Calculated properties

| Crystal | Symmetry | Case | Functional | Result | experimental value |
|---|---|---|---|---|---|
| monoclinic Sc<sub>27</sub>Os<sub>9</sub>C<sub>34</sub> | Cm | - | r2SCAN+rVV10, from the Fermi surface | mean plasma frequency 2.04 eV | - |
| SnBi6Sb2Se | Imm2 | - | r2SCAN+rVV10 | shear modulus 19 GPa; Young's modulus 48 GPa | - |
| monoclinic LiSr<sub>2</sub>ScB<sub>4</sub>O<sub>10</sub> | P2<sub>1</sub>/c | - | HSE06, on the structure from r2SCAN, of the electrons alone, at long wavelengths | birefringence in HSE06 0.094; refractive index in HSE06 1.699 | - |
| half-Heusler TiPtSn | F-43m | - | r2SCAN | volume 19.8 Å³/atom | volume 19.48 Å³/atom (diffraction) |
| monoclinic Cu<sub>3</sub>ZrO<sub>4</sub> | C2/m | - | r2SCAN+U | shear modulus 29 GPa; Young's modulus 78 GPa | - |
| Y7ScO12 | R-3 | - | HSE06 | magnetic moment 0.00 μB/atom | - |
| tetragonal LiBiSe<sub>2</sub> | P4<sub>1</sub>2<sub>1</sub>2 | (210) slab | r2SCAN | surface energy 0.24 J/m2 | - |
| Na5InSe4 | Pbca | (011) surface | r2SCAN+rVV10 | surface energy 0.43 J/m2 | - |
| D019 Ti3Ga | P63/mmc | (30-31) surface | r2SCAN | work function 4.09 eV | - |
| CuPt-ordered In<sub>2</sub>AsP | - | - | HSE06 | theoretical band gap 0.83 eV | - |
| orthorhombic BiTaOF<sub>6</sub> | Aem2 | - | r2SCANh | formation energy -3.01 eV/atom | - |
| cubic ZnMo<sub>2</sub>O<sub>4</sub> | F-43m | no spin | r2SCAN+U | volume 11.2 Å³/atom | - |
| triclinic CdVO<sub>3</sub> | P-1 | - | r2SCAN+U, with HSE06's ε∞ | static dielectric constant 18.7 | - |
| tetragonal PtSe | P4<sub>2</sub>/mmc | - | r2SCAN+D4 | magnetic moment 0.00 μB/atom | - |
| stannite-type Ag2ZnGeS4(102) surface | - | - | r2SCAN | surface energy 0.45 J/m2 | - |
| rhombohedral In<sub>3</sub>S<sub>4</sub> | R-3m | - | PBEsol with the coupling to phonons | Sommerfeld coefficient γ 3.58 mJ/(mol K²) | - |
| tetragonal GeSe<sub>2</sub> | I-42d | gap: G0W0, wavelength: 532, pitch: 239, height: 266 | Meep, on r2SCAN with the gap of G0W0@r2SCAN | efficiency of a flat lens's zone at 532 nm 71 % | - |
| RhIrSe3 | R-3 | wavelength: 980, thickness: 1500, diameter: 20, bias: 2, gap: HSE06, bands: hse06 | HSE06, with r2SCAN's spin-orbit correction | theoretical band gap in the photodiode 0.62 eV | - |
| rhombohedral Na<sub>2</sub>Sn<sub>2</sub>Br<sub>3</sub>Cl<sub>3</sub> | R3 | - | r2SCAN, of the electrons alone, at long wavelengths | birefringence 0.023; refractive index 1.904 | - |
| tetragonal Y<sub>2</sub>Ag<sub>7</sub>O<sub>2</sub>IBr<sub>7</sub>Cl | I4mm | - | r2SCAN | density 6.00 g/cm³; energy above competing phases 44 meV/atom; cohesive energy 3.56 eV/atom | - |
| trigonal ScInGa<sub>2</sub>S<sub>6</sub> | P3<sub>1</sub> | - | r2SCAN, quasi-harmonic to first order | mean linear thermal expansion at 300 K by r2SCAN 9.1 10⁻⁶/K; mean linear thermal expansion from 300 to 1000 K by r2SCAN 9.9 10⁻⁶/K; mean Grüneisen parameter at 300 K by r2SCAN 0.51; thermal pressure coefficient at 300 K by r2SCAN 0.79 MPa/K | - |
| hexagonal YVB<sub>4</sub> | P6/mmm | (11-22) slab | r2SCAN | work function 3.14 eV | - |
| C15 CuBe<sub>2</sub> | - | (211) slab | r2SCAN | surface energy 2.51 J/m2 | - |
| TiNbO4 | C2/c | - | r2SCAN+U | bulk modulus 175 GPa | - |